Computed values

1. VCoSi [Pnma], +3% biaxial strain in the (010) plane: DFT-r2SCAN volume 12.1 Å³/atom; vs measured: unstrained VCoSi (Pnma): volume = 12.23 Å³/atom (293 K, diffraction)
2. C6H10ClNO2 [P-1]: HSE06+D3 volume 9.3 Å³/atom
3. Cd2SnSSe2 [P-3m1]: DFT-r2SCAN volume 23.5 Å³/atom
4. La3TiAl2O9 [P-3m1], +1.5% biaxial strain in the (11-20) plane: DFT-PBEsol volume 11.3 Å³/atom
5. BaSr3Pt4Te4 [C2/m], +1% uniaxial strain along [010]: MACE-MPA-0 (machine-learned potential) volume 27.7 Å³/atom
6. palladium disulfide (PdS2) [Pnnm], +3.6% biaxial strain in the (100) plane: DFT-r2SCAN volume 18.3 Å³/atom; vs measured: unstrained PdS2 (Pbca): volume = 18.99 Å³/atom (diffraction)
7. FeCuSi [Cmcm]: DFT-r2SCAN volume 11.6 Å³/atom
8. Pt5Al3 [Cmmm]: HSE12s+SOC volume 14.4 Å³/atom
9. Sr2SnRuO6 [C2/m]: MACE-MPA-0 (machine-learned potential) volume 13.3 Å³/atom
10. MgCu2GeTe4 [Pmm2]: DFT-PBEsol volume 28.0 Å³/atom
11. NaLiTlPO4 [I-4]: DFT-HSE06 volume 13.4 Å³/atom
12. NaFeP [P4/nmm], at 1.5 GPa: MACE-MPA-0 (machine-learned potential) volume 15.7 Å³/atom
13. Rb2TeCl4Br2 [I4/mmm], -0.8% uniaxial strain along [110]: CHGNet 0.3.0 (machine-learned potential) volume 34.1 Å³/atom
14. Na2CdGeO4 [I-4]: DFT-HSE06 volume 14.7 Å³/atom
15. MnIr2Sn4 [R-3m]: BEEF-vdW (remark: not the ground state) volume 20.3 Å³/atom
16. Ba2PbTiO6 [Fm-3m], +1% biaxial strain in the (001) plane: DFT-PBEsol volume 14.2 Å³/atom
17. Cd4Mg3ZnS2Te6 [Cm]: DFT-PBEsol volume 30.3 Å³/atom
18. Fe14AlSi [Cmmm]: DFT-HSE06 (remark: doubtful) volume 12.5 Å³/atom
19. CuC6F5 [Cmcm]: HSE06+D3 volume 12.7 Å³/atom
20. TaPt3 [Pm-3m], +2% biaxial strain in the (110) plane: DFT-r2SCAN volume 16.0 Å³/atom; vs measured: unstrained TaPt3 (Pmmn): volume = 15.39 Å³/atom (diffraction)
21. Ti2ZrPd4Ge2Si2 [Immm]: DFT-PBEsol volume 15.4 Å³/atom
22. Pd2GeS6 [C2/m]: r2SCAN+D3(BJ) volume 19.3 Å³/atom
23. Nb3SnS5Se3 [P3m1], at 1.5 GPa: r2SCAN+rVV10 volume 20.7 Å³/atom
24. NiCu [Pm-3m]: DFT-r2SCAN volume 10.9 Å³/atom
25. Au4Ag4Sn [I4/mmm]: DFT-r2SCAN volume 18.0 Å³/atom
26. A15 Cr3Ge: AM05 volume 11.5 Å³/atom
27. orthorhombic tritantalum pentanitride, +0.5% biaxial strain in the (100) plane: DFT-r2SCAN volume 12.9 Å³/atom; vs measured: unstrained Ta3N5 (Cmcm): volume = 12.82 Å³/atom (diffraction)
28. Zn2SnSiP4 [I-4]: DFT (LDA) volume 20.1 Å³/atom
29. MgAg2Sn [P4/mmm]: DFT-PBEsol volume 18.9 Å³/atom
30. Sr3Cd2P4 [C2/m]: DFT-r2SCAN volume 24.9 Å³/atom
31. Pt2AuSn4 [R-3m], +3% biaxial strain in the (0001) plane: DFT-PBEsol volume 22.6 Å³/atom
32. VHg [Pm-3m]: SCAN+rVV10 (remark: not the ground state) volume 17.5 Å³/atom